DFT results

In1 S2 Y1 (0001) (space group P6_3/mmc, no. 194) | r²SCAN+rVV10 | IP 4.89 eV
Ge1 Na2 O24 P6 Sb2 Sr1 (space group C2/m, no. 12) | r²SCAN | crystallographic density D_x 3.73 g/cm³ | E_coh per atom 5.08 eV per atom
Al2 Ni6 O9 (space group P-31m, no. 162) | r²SCAN+U | ΔH_f -1.81 eV per atom
Ba2 Se4 Zr1 (space group I4/mmm, no. 139) | HSE | calculated electronic band gap 0.87 eV
Ba3ZnO4 (space group Pmm2) | r²SCAN | calculated electronic band gap 1.44 eV
rock salt GeTe | optB86b-vdW | average volume per atom 26.6 Å³/atom [experimental value: volume 26.81 Å³/atom (diffraction)]
Ga6 In1 Ni8 Ti1 (101) (space group P4/mmm, no. 123) | r²SCAN | r²SCAN adsorption energy E_ads of molecularly adsorbed CH4 -0.24 eV
S16 Sr1 Zn15 (space group Pm, no. 6) | GGA-PBEsol | shear modulus 29 GPa | E 77 GPa
Cd10 F4 O4 P2 S9 (space group I-4, no. 82) | G0W0 from r²SCAN | quasi-particle gap from single-shot GW 2.58 eV
Bi1 Ca1 Na3 O5 (space group C2/m, no. 12) | HSE | calculated electronic band gap 3.05 eV
CsPt3CdIn4 (space group P-4m2) | r²SCAN+rVV10 | crystallographic density D_x 9.79 g/cm³ | E_coh per atom 3.91 eV per atom | density of states at the Fermi energy 0.34 per eV per atom
Al1 Ta4 Te4 (100) (space group Pbam, no. 55) | r²SCAN (remark: on (100), nearest to Ta) | E_FS(H2 dissociation, adjacent fragments, r²SCAN) 0.93 eV
Pd7 Se2 (001) (space group P2_1/c, no. 14) | r²SCAN (remark: perhaps lowered by a distortion) | surface formation energy 1.02 J m⁻²
Ag9 S8 Sr3 (100) (space group Pc, no. 7) | r²SCAN | r2SCAN E_ad(COOH) -1.06 eV | r2SCAN E_ad(HCOO) 0.10 eV | adsorption energy of COOH relative to that of HCOO at the r²SCAN level -1.160 eV
Hf1 Pt1 S4 (space group P-3m1, no. 164) | r²SCAN+rVV10 | average volume per atom 20.6 Å³/atom
Mg1 P4 Si2 Zn1 (space group I-4, no. 82) | HSE | ΔH_f -0.43 eV per atom